Calculated properties

formula  symmetry  case  experimental value  functional  remark  E_vac − E_VBM [eV]
ordered Ga0.2Al0.8P  R3m  (11-20) facet, d_slab = 3.9 Å  -  DFT-PBE  -  5.9
ordered In0.8Ga0.2Sb  Imm2  (100) facet, d_slab = 6.8 Å  -  DFT-PBEsol  -  4.6
zincblende gallium antimonide  F-43m  (110) facet, d_slab = 4.3 Å  ionisation energy = 4.79 eV (single crystal, (110) face, 1x1 surface)  PBE0@PBE  -  5.5
ordered Si0.5Sn0.5  F-43m  (110) facet, H-terminated 12.7 Å slab  -  DFT-PBE  -  4.5
orthorhombic chromium vanadate  -  (110) facet, d_slab = 13.9 Å  -  DFT-PBE  -  5.0
Sn2SSe  R-3m  (11-20) surface, 4.2 Å film  -  DFT-PBE  -  4.9
wurtzite cadmium sulphide  -  (11-20) facet, d_slab = 8.3 Å  CdS (P63mc): ionisation energy = 7.26 eV (photoemission)  DFT-PBEsol  -  6.1
A-type yttria  -  (11-20) facet, d_slab = 7.3 Å  -  DFT-PBE  -  4.4
antifluorite rubidium sulfide  -  (111) facet, d_slab = 13.6 Å  -  HSE06@PBE  -  3.6
InN  F-43m  (110) surface, 14.1 Å film  -  DFT-HSE06  -  5.8
2H-CuScO2  P63/mmc  (11-20) surface, 4.9 Å film  -  DFT-PBE  -  4.2
HfOS  P213  (001) surface, 11.3 Å film  -  DFT (LDA)  -  5.4
tin dioxide  -  (001)-cut slab, roughly 8 angstroms thick  -  DFT-r2SCAN  -  6.7
indium vanadium carbide InVC2  R3m  (11-20) facet, d_slab = 8.5 Å  -  DFT-PBEsol  -  4.1
AlBN2  P3m1  (11-20) facet, d_slab = 5.7 Å  -  PW91  -  5.1
alpha-quartz germania  -  (0001) facet, d_slab = 5.8 Å  -  optB86b-vdW  -  8.3
Cd2SSe  R3m  (11-20) surface, 8.6 Å film  -  HSE06@PBE  -  6.5
rock-salt ScN  Fm-3m  (001) surface, 6.7 Å film  -  DFT-r2SCAN  -  3.6
ordered InAs0.5Sb0.5  R3m  (11-20) facet, d_slab = 11.2 Å  -  DFT-r2SCAN  -  4.9
rhombohedral Bi2Se3  R-3m  sheet, 3 layers  -  HSE06@PBE  -  5.8
alpha-quartz silica  P3_221  (0001) facet, d_slab = 7.3 Å  SiO2 (amorphous): ionisation energy = 9.4 eV  r²SCAN+D3(BJ)  -  8.8
alpha-GeTe  R3m  (11-20) surface, 4.2 Å film  -  RPBE  -  4.5
barium carbonate  R3m  (11-20) facet, d_slab = 5.4 Å  -  DFT (LDA)  -  5.6
indium gallium aluminum arsenide InGaAlAs3  P3m1  (11-20) facet, d_slab = 6.2 Å  -  DFT (LDA)  -  5.2
ordered W0.5Mo0.5SSe  Cm  atomically thin sheet, thickness of 3 layers  -  DFT (LDA)  doubtful  5.2
wurtzite zinc selenide  P6_3mc  (10-10) facet, d_slab = 7.0 Å  ZnSe (F-43m): ionisation energy = 6.82 eV (vacuum-cleaved surface)  HSE06@PBE  -  6.4
ordered Zr0.5Ti0.5O2  P2_1  (100) facet, d_slab = 14.5 Å  -  DFT (LDA)  -  7.5
orthorhombic tin monoselenide  Pnma  atomically thin sheet, 1 monolayer  SnSe (orthorhombic (GeS-type, Pnma)): ionisation energy = 4.92 eV ((100) face, XPS secondary cut-off)  DFT-r2SCAN  -  4.6
potassium sodium aluminum arsenide K2NaAlAs2  Ibam  (010) facet, d_slab = 7.6 Å  -  HSE06@PBE  -  2.3
wurtzite MgTe  P63mc  (10-10) surface, 15.8 Å film  -  r²SCAN+D4  -  6.1
WMoS4  Cm  sheet, 1 layer  -  r²SCAN+D3(BJ)  -  6.0
wurtzite copper(I) chloride  P6_3mc  (11-20) facet, d_slab = 7.5 Å  -  rVV10  -  5.4